Calculated properties

| Formula | Symmetry | Case | Theory | Remark | Result | observed |
|---|---|---|---|---|---|---|
| rhombohedral IrMo | R-3m | - | RPBE | - | average volume per atom 15 Å^3/atom | IrMo (Pmma): volume 14.64 Å³/atom (diffraction) |
| trigonal AlLa3O6 | P3m1 | - | DFT-PBEsol | - | ρ_calc 6.245 g/cc; nearest-neighbor distance averaged over all atoms 2.239 Å; unit cell dimension a 3.780 Å; cell length c 11.60 Å; mean distance d_avg of the 4 nearest atoms from the Al site 2.090 Å | - |
| monoclinic Zn2GeSiN4 | Pc | +3% (010) biaxial strain, out-of-plane dimension fixed | DFT (LDA) | - | theoretical band gap 2.3 eV | - |
| monoclinic BiSbSeTe2 | Cm | biaxial ε_∥ = +1.5%, (001) plane | HSE06@PBE | - | theoretical band gap 0.6 eV | - |
| ilmenite-type TiMnO3 | - | - | DFT (r2SCAN) | doubtful | directional harmonic mean hole mass ⟨1/m_h*⟩⁻¹ 3.358 mₑ | - |
| trigonal HgMnSSe | P3m1 | under an applied pressure of 1 GPa | DFT-PBEsol | - | average volume per atom 25 Å^3/atom | - |
| 4H-SiC | P63mc | biaxial ε_∥ = +2.4%, (0001) plane | DFT-PBE | - | min. optical phonon freq. at Γ (imag. as negative) 190.5 cm-1; orientationally averaged electronic relative permittivity ε_r,∞ 7.253 | unstrained SiC (4H, P63mc): electronic permittivity 6.78 (along c) |
| orthorhombic CoNbB2 | Pnma | - | DFT-PBE | - | largest atomic spin magnetic moment 0.000 μB | - |